Simulation summary

Within GGA-PBEsol, CuInTe2 (space group R3m) is found to have an atomic volume of 29 A^3/atom. In the lab, CuInTe2 (I-42d) shows a volume of 29.33 Å³/atom (diffraction). Y2Ru3Li (space group R-3m) was studied in PET-OMat-S (machine-learned potential) (remark: without LO-TO splitting), where its top zone-centre optical mode equals 458 1/cm. Within SG4, Heusler Ni2CuSn (under biaxial strain of -3% in the (111) plane) is found to have an atomic volume of 12 A^3/atom. Experiment gives unstrained Ni2CuSn (Fm-3m) a volume of 13.05 Å³/atom (diffraction). Within GGA-PBEsol, Fe3Se4 (space group C2/m) (-1% uniaxial strain along [100]) is found to have a unit-cell parameter a of 11.66 angstrom, a b of 3.449 angstrom, a unit cell dimension c of 5.912 angstrom, a D_calc of 7.581 g/cc, a mean nearest-neighbour (NN) spacing of 2.340 angstrom and a shortest Fe–neighbor distance in the first coordination shell of 2.312 angstrom. Experiment gives Fe3Se4 (C2/m) b = 3.53 Å (diffraction, on the paper's own axes). Experiment gives unstrained Fe3Se4 (monoclinic, pseudo NiAs type, C2/m) a density of 6.52 g/cm³ (powder, 293 K, X-ray density from cell, neutron diffraction). MgSbTe2Br (space group C2/m) was studied in GW (G₀W₀@r²SCAN), where its calculated energy band gap equals 2.1 eV. Sr2MgTe3 (space group P-3m1) was studied in GGA-PBEsol, where its second-order elastic constant C13 equals 28.12 GPa, its second-order elastic constant C33 equals 65.86 GPa, its second-order elastic constant C44 equals 27.58 GPa, its polycrystalline Poisson's ratio ν (Hill average) equals 0.270, its vL (polycrystal) equals 3.716 km/s and its vt (polycrystal) equals 2.085 km/s. Ti5Ga (space group Cmmm) (on the lattice of Ti5Sn) was studied in r²SCAN, where its Debye characteristic temperature from elastic data equals 306.5 K. MoIr2Co (space group Ama2) (uniaxial [100] strain of +3%) was studied in PBEsol+DMFT, where its long-time d-shell moment in the paramagnet (maximum over sites) equals 0.421 μ_B, its instantaneous d-shell moment (maximum over sites) equals 1.770 μ_B and its effective mass enhancement equals 1.423. Within PET-OMAD-S (machine-learned potential), SrSnS2 (space group Amm2) is found to have a formation energy per atom of -1.3 eV per atom. GeTi2C2Sn (space group I-4m2) was studied in HSE (remark: doubtful), where its calculated min. direct gap equals 0.355 eV. Within r²SCAN, Ag4Ge (space group P4/nbm) is found to have a formation energy per atom of 0.2 eV per atom. Within rev-vdW-DF2, TeSO4 (space group C2/c) (at 2 GPa) is found to have an atomic volume of 16 A^3/atom. Within LDA, W2S3Se (space group P3m1) is found to have a calculated energy band gap of 0.9 eV. Within LDA, LaLi3Al2 (space group P6/mmm) (+1% uniaxial strain along [11-20], other dimensions held) (remark: doubtful: the cells may differ in a second way, such as a distortion that only some of them made, so their differences needn't come from the stated change) is found to have an electronic DOS in a window of about ±0.2 eV centered on the Fermi energy of 0.751 states/eV per atom. Within MGGAC, C20H17ClN2O4 (space group P1) (at 2 GPa) (remark: doubtful) is found to have a me* of 5.03 m_0. Within M06-2X, Ga4Al2AsSb5 (space group C2) (+1% biaxial strain in the (001) plane) is found to have a calculated energy band gap of 3.3 eV. Ag2HgSiSe4 (space group Pmn21) was studied in GGA-PBEsol, where its spectral reflectance at 589 nm equals 32.43 %, its refractive index n (λ = 589 nm) equals 3.427, its extinction coefficient at 589 nm equals 0.830, its refractive index n (λ = 193 nm) equals 1.897 and its extinction coefficient at 193 nm equals 1.799. Within HSEsol, Mo4IrRhCu2 (space group P4/mmm) is found to have an electronic DOS in a window of about ±0.2 eV centered on the Fermi energy of 0.736 states/eV per atom. Within r²SCAN, TiHf2TaSi4 (space group Pmmm) (uniaxial [100] strain of +1.5%) is found to have an atomic volume of 16 A^3/atom. Within HSE, Rh5Pt (space group Cmmm) is found to have a minimum optical phonon frequency ω_min at the Γ point (imaginary modes negative) of 134.5 1/cm. TaPt2S2Se4 (space group P3m1) (+1% uniaxial strain along [11-20]) was studied in LDA, where its electronic DOS in a window of about ±0.2 eV centered on the Fermi energy equals 0.282 states/eV per atom. Within GGA-PBEsol, UPt2In (space group I4/mmm) (under biaxial strain of +3% in the (001) plane, other dimensions fixed) is found to have a net magnetic moment μ of 0.0 μB per atom. Ti2Rh4Ni2B (space group I4/mmm) (+2% uniaxial strain along [110]) was studied in LDA, where its electronic DOS in a window of about ±0.2 eV centered on the Fermi energy equals 0.662 states/eV per atom. MnAlBSnO6 (space group R3) (on the lattice of HgAlBSnO6) was studied in GGA-PBEsol (remark: doubtful: a control may not isolate what it is meant to, or may not be quite as described), where its reciprocal of the direction-averaged inverse hole effective mass equals 4.039 m_0.